DFT results

When NdVGa3 (#194) is calculated with PBE, the average volume per atom is 19.5 Å^3/atom.

When In2BSbAs2 (#44) (under biaxial strain of -0.75% in the (001) plane) is calculated with PBEsol, the a is 4.020 Å, the lattice constant b is 12.01 Å, the unit cell dimension c is 5.980 Å, the mass per unit volume is 5.889 g cm⁻³, the mean distance to the closest neighbouring atom is 2.301 Å and the minimum first-shell distance around B is 2.071 Å.

We ran PET-MAD-S 1.6 (machine-learned potential) on CsInBrF2 (#44) (remark: without LO-TO splitting) and found that its highest phonon wavenumber at q = 0 (without LO–TO splitting) is 430 cm^-1.

When LiCoPO4 (#148) is calculated with PET-OMat-S (machine-learned potential) (remark: not the ground state), the average volume per atom is 11.5 Å^3/atom. In experiments on LiCoPO4 (Pnma), the volume is 10.16 Å³/atom (298 K, diffraction).

We ran rSCAN on NiAuPd2In2 (P3m1) (on the lattice of NiAuCu2In2) and found that its calculated band-gap energy is 0.00 eV.

We ran PBE0 on MnNiF4 (Cmmm) (-2.4% uniaxial strain along [100]) and found that its calculated band-gap energy is 4.89 eV.

When AuSbPBr (P3m1) (at 0.5 GPa) is calculated with r2SCAN+D4, the average volume per atom is 25.5 Å^3/atom.

When KPb2PCl2 (#187) (P = 8 GPa) is calculated with PBE+D3(BJ), the average volume per atom is 24.5 Å^3/atom.

We ran HSE06@PBE on In2AlGaO6 (#187) and found that its calculated E_g (direct) is 3.766 eV.

We ran rSCAN on KCoF3 (#123) (P = 1.5 GPa) and found that its net magnetic moment μ is 0.00 μ_B/atom.

We ran PBE+D3(BJ) on TaMoS3Te (#156) and found that its near-Fermi-level density of states (DOS, window half-width ≈ 0.2 eV) is 0.430 states/eV per atom.

When rutile (TiO2) (under biaxial strain of +1.5% in the (001) plane) is calculated with MACE-MPA-0 (machine-learned potential), the softest optical mode frequency at q = 0 (negative if unstable) is -125.3 cm^-1.

We ran PBE on W4S7Se (#156) (ε_[1-100] = +0.8%, uniaxial) and found that its calculated band-gap energy is 0.72 eV.

When Cr2Tl (#139) (ε_[001] = +1%, uniaxial) is calculated with PBEsol, the average volume per atom is 14.7 Å^3/atom.

We ran HSE06 on a two-dimensional (2D) nanosheet of Hf4S3Te3Se2 (isotropic in-plane strain of -1%) (remark: doubtful: the step to a band edge, which was taken from another method's bands, may not hold here) and found that its WF is 4.93 eV.

We ran LDA on MgCuO2 (#187) (P3m1 ordered phase, 50% dissimilar pairs) and found that its average volume per atom is 10.5 Å^3/atom.

When Cs4HFBr2 (Cmmm) is calculated with SevenNet-0 (machine-learned potential) (remark: without LO-TO splitting), the highest phonon wavenumber at q = 0 (without LO–TO splitting) is 684 cm^-1.

We ran PBE+U on EuFe4P2 (#136) and found that its calculated E_g sampled on the k-grid (possibly larger than the full-zone gap, set to 0 when less than 0.1 eV) is 0.00 eV.

We ran PBE on Sr3Cr2Ge2 (#57) and found that its net magnetic moment μ is 1.19 μ_B/atom.

When HfWTi2O8 (#47) is calculated with PBE, the average volume per atom is 11.5 Å^3/atom.

When TiVCo2Si2 (#26) (ε_[001] = -2.4%, uniaxial) is calculated with PBE, the maximum distance from Co to its first-shell neighbors is 2.773 Å and the mean strain normal to the load axis is 0.703 %.

When In3AlN4 (#6) (+3% biaxial (001) strain at constant perpendicular cell length) is calculated with HSE06@PBE, the calculated E_g (direct) is 1.101 eV.

We ran PBEsol on Au4SrP2 (R-3m) and found that its near-Fermi-level density of states (DOS, window half-width ≈ 0.2 eV) is 0.224 states/eV per atom.

When a two-dimensional (2D) nanosheet of ZrSnSSe3 (ε_xx = +3.6%, other strain components zero, x ∥ shortest lattice vector) is calculated with PBE, the mean distance to the closest neighbouring atom is 2.638 Å, the thickness excluding van der Waals radii is 3.230 Å, the minimum first-shell distance around Zr is 2.495 Å and the maximum distance from Zr to its first-shell neighbors is 2.826 Å.

We ran r2SCAN on YFe2 (#194) (FM ordering) (remark: doubtful) and found that its average volume per atom is 16.8 Å^3/atom.

When Al5AsSb4 (#160) is calculated with PET-OMAD-S (machine-learned potential), the average volume per atom is 27.8 Å^3/atom.

We ran PBE on Ni3SnPbS2 (#166) and found that its near-Fermi-level density of states (DOS, window half-width ≈ 0.2 eV) is 0.523 states/eV per atom.

When EuZnSiSe4 (Ama2) is calculated with LDA, the highest spin magnetic moment among all atomic sites is 6.626 μ_B.

We ran r2SCAN on HfTiW2Si4 (#25) and found that its formation energy per atom is -0.20 eV atom⁻¹.

When SiGe (#194) is calculated with PET-MAD-S 1.6 (machine-learned potential), the bulk modulus B is 84 GPa.

When ZrCo2NiGe4 (#6) is calculated with PBEsol, the formation energy per atom is -0.29 eV atom⁻¹.

We ran PBE on Ga3PAs2 (#156) (in the unit cell of In3PAs2) (remark: doubtful: the k-mesh, or the interpolation on it, may be too coarse) and found that its transverse elastic wave velocity in the polycrystal is 2.613 km s⁻¹ and its elastic-constant Debye temperature T_D is 276.0 K.